Computed values

Crystal	Space group	System	Functional	Remark	Result	experimental value
delafossite AlCuO2	R-3m, rhombohedral	(11-20) surface, 8.5 Å film	HSE	-	E_vac − E_CBM 2.33 eV	-
Fe5Rh3	Im-3m	-	HSE	doubtful: it includes the strain energy of another functional's geometry	E_form -0.45 eV atom⁻¹	-
Ca5ZnPb3	P63/mcm	(11-20) surface, 9.4 Å film	HSE	-	calculated electronic band gap 0.00 eV	-
cubic ScRb3F6	Fm-3m, cubic	-	MS0	-	E_form -3.34 eV atom⁻¹	-
double perovskite CoCa2TeO6	-	(010) surface, 8.4 Å film	r2SCAN+rVV10	-	ionization potential (IP) 5.46 eV	-
tetragonal Ga3Ti2	P4/m, tetragonal	-	vdW-DF3-opt1	doubtful: it includes the strain energy of another functional's geometry	E_form -0.49 eV atom⁻¹	-
orthorhombic Pb5Se2Te3	Immm, orthorhombic	(100) surface, 4.4 Å film	r2SCAN+rVV10	doubtful: the cells may differ in a second way, such as a distortion that only some of them made, so their differences needn't come from the stated change	ionization potential (IP) 4.66 eV	-
HfCu2In	Fm-3m	-	HSE	-	calculated electronic band gap 0.00 eV	-
La2Pd3AuSb4	P-4m2	-	HSE12s	-	DOS within ~0.4 eV of EF 0.301 states/eV per atom	-
tetragonal TiZrGe2Te2	P4mm, tetragonal	-	MS-B86bl	-	calculated E_LUMO − E_HOMO 0.000 eV	-
orthorhombic Ni5Co5Y2	Pmmm, orthorhombic	Pd on the Ni site (next to 4 Co and 4 Ni), 1 in 10	r²SCAN	-	DOS within ~0.4 eV of EF 0.778 states/eV per atom; spin polarization near EF -60.99 %; total magnetization of the cell 20.33 Bohr magnetons; largest local spin magnetic moment μ_spin 1.920 Bohr magnetons	-
triclinic InPbCsBrCl5	P1, triclinic	-	SevenNet-l3i5 (machine-learned potential)	-	mean atomic volume 39.5 Å³ per atom	-
Nb2Pd9Zn	P4/mmm	-	BEEF-vdW	doubtful: the average over energy may be far from the value at the Fermi level itself, and can even change the other way	DOS within ~0.4 eV of EF 0.647 states/eV per atom	-
cubic Na2KSb	Fm-3m, cubic	(110) surface, 8.2 Å film	HISS	-	calculated electronic band gap 0.87 eV	Na2KSb (cubic, Fm-3m): band gap = 1.0 eV (p-type photocathode)
monoclinic HfGe2	C2/c, monoclinic	Zr on the Hf site, 1 in 10	optPBE-vdW	doubtful: it includes the strain energy of another functional's geometry	substitution energy -0.43 eV	-
monoclinic HgAg2GeSTe3	Cm, monoclinic	Se on the S site, 1 in 4	HISS	-	calculated largest Eg near the Fermi energy 0.818 eV; calculated E_LUMO − E_HOMO 0.818 eV	-
triclinic Al2CuTi	P1, triclinic	neutral Al vacancy (next to 9 Al and 3 Cu), 36-atom cell, from the pure elements	PET-OMAD-S (machine-learned potential)	-	defect formation energy 1.05 eV	-
tetragonal ZnCu2GeSe4	I-4, tetragonal	-	PET-MAD-S 1.6 (machine-learned potential)	-	mean atomic volume 21.8 Å³ per atom	ZnCu2GeSe4 (I-42m): volume = 21.73 Å³/atom (diffraction)
orthorhombic GeSi5	Pmm2, orthorhombic	B on the Si site (site 3 of 7), 2.5% B	HSE	-	calculated largest Eg near the Fermi energy 0.872 eV; calculated E_LUMO − E_HOMO 0.000 eV	-
ZrCuSi2	P4/nmm	(100) surface, 3.7 Å film	LDA	doubtful: it includes the strain energy of another functional's geometry	surface energy γ 1.99 J/m^2	-
monoclinic CaSr7Sb2As2	C2, monoclinic	middle pair	GGA-PBEsol	-	DOS within ~0.4 eV of EF 0.537 states/eV per atom; defect pairing energy (negative when pairing is favourable) -0.011 eV	-
MgSnP	R-3m	(0001) surface, 9.1 Å film	MGGAC	-	E_vac − E_CBM 2.66 eV	-
Ti2Ni2Al	P4/mbm	(100) surface, 10.1 Å film	r²SCAN	-	electron work function 3.84 eV	-
tetragonal OsMnV2	P4/mmm, tetragonal	-	r²SCAN	-	DOS within ~0.4 eV of EF 0.845 states/eV per atom	-
hexagonal GaAu	P6_3/mmc, hexagonal	(11-20) surface, 9.6 Å film	r²SCAN	-	DOS within ~0.2 eV of EF 0.399 states/eV per atom	-
Ni3Si	Pm-3m	V substituting for Ni, 1 in 24	GGA-PBEsol	-	substitution energy 0.76 eV	-
orthorhombic In8P6AsSb	Amm2, orthorhombic	neutral In vacancy (next to 1 As, 2 P and 1 Sb), 32-atom cell, from the pure elements	r²SCAN	-	defect formation energy 2.86 eV	-
V3Rh2Pt	P4/mmm	(110) surface, 5.7 Å film	HSE	doubtful: it includes the strain energy of another functional's geometry	surface energy γ 2.79 J/m^2	-
triclinic Ni2B2ClF9	P1, triclinic	far pair	HISS	not the ground state; doubtful: it includes the strain energy of another functional's geometry	defect pairing energy (negative when pairing is favourable) 0.548 eV	-
wurtzite BeO	P63mc	Zn substituting for Be, 1 in 36	HSE	-	substitution energy 3.87 eV	-
ZrNiGe	P63mc	-	PET-OMat-S (machine-learned potential)	-	mean atomic volume 16.1 Å³ per atom	-
orthorhombic Sn3AlLa4	Pmm2, orthorhombic	-	r²SCAN	-	DOS within ~0.4 eV of EF 0.791 states/eV per atom	-